| crystal | space group | method | B_0 [GPa] | experiment |
|---|---|---|---|---|
| La2ZnRhO6 | P21/c | DFT (r2SCAN) | 165 | - |
| orthorhombic K2UOS3 | Immm | DFT (r2SCAN) | 44 | - |
| monoclinic KAgTeS3 | P21/c | r2SCAN+rVV10 | 21 | - |
| skutterudite Sn3Ir2Te3 | R-3 | r2SCAN+rVV10 | 98 | - |
| tetragonal Nb7W | I4/mmm | DFT (r2SCAN) | 188 | - |
| orthorhombic Sc3MgC4 | Immm | DFT (r2SCAN) | 146 | - |
| monoclinic Sc2Zr3Ge4 | P21/c | DFT (PBEsol) | 116 | - |
| orthorhombic Hf3AsN | Cmcm | DFT (r2SCAN) | 183 | - |
| orthorhombic MnGe2Se4 | Pnma | DFT (r2SCAN) | 30 | - |
| monoclinic Hf4C3 | C2/m | DFT (r2SCAN) | 194 | - |
| trigonal Y6In2O | P-3m1 | DFT (r2SCAN) | 64 | - |
| trigonal ScPt2In2 | P-3m1 | DFT (PBEsol) | 129 | - |
| monoclinic Na3Mg2SbS6 | C2/m | r2SCAN+rVV10 | 52 | - |
| Lu2ZrO5 | P-1 | DFT (r2SCAN) | 167 | - |
| monoclinic Ag8Hg4Ge3NbTe8S8 | C2 | r2SCAN+rVV10 | 39 | - |
| tetragonal NiRh2InB | P4/mmm | DFT (r2SCAN) | 205 | - |
| monoclinic Gd2NiPtO6 | P21/c | DFT (r2SCAN) | 190 | - |
| orthorhombic Sc3HfN4 | Cmmm | DFT (r2SCAN) | 230 | - |
| trigonal BaZrTeO6 | P-31c | DFT (r2SCAN) | 89 | - |
| monoclinic SrLaMnSbO6 | Pc | r2SCAN+U | 143 | - |
| Gd3Pd4Si4 | Immm | r2SCAN+rVV10 | 123 | - |
| MgHf3Fe8 | R3m | DFT (PBEsol) | 179 | - |
| CaNiSi2O6 clinopyroxene | - | r2SCAN+U+rVV10 | 131 | bulk modulus = 124 GPa (single crystal, single-crystal X-ray P-V data to 7.76 GPa) |
| double perovskite La2NiRuO6 | - | DFT (r2SCAN) | 168 | - |